Simulation summary

In3Al4P4As3 (space group R3m), at 3 GPa by LAK → calculated bandgap 1.21 eV
ZnCN₂ (space group R-3m, no. 166) by GLLB-SC → calculated bandgap 3.54 eV; vs lab value: ZnCN2 (I-42d): band gap 4.32 eV (indirect gap)
LaFe₂C₂ (space group I4/mmm, no. 139) by AM05+U → calculated bandgap 0.00 eV
Mn₆GaSn (space group P4/mmm, no. 123) by HSE06 hybrid DFT (remark: not the ground state) → calculated bandgap 0.00 eV
Hf₂ZrSiC₄ (space group P3m1, no. 156), P3m1 configuration, 30% heteroatomic pairs by evGW0@r2SCAN → calculated bandgap 1.54 eV
TiW₂Al₆ (space group C222, no. 21), under 6 GPa by SOGGA → calculated bandgap 0.00 eV
Rb₂KNaCu₂Sb₂ (space group Pm, no. 6) by DFT (PBEsol) (remark: doubtful: it relaxed to a cell whose proportions differ from the given one's by over 8%) → calculated bandgap 0.92 eV
In₃Al₅P₆As₂ (space group R3m, no. 160) by DFT (PBEsol) → calculated bandgap 0.56 eV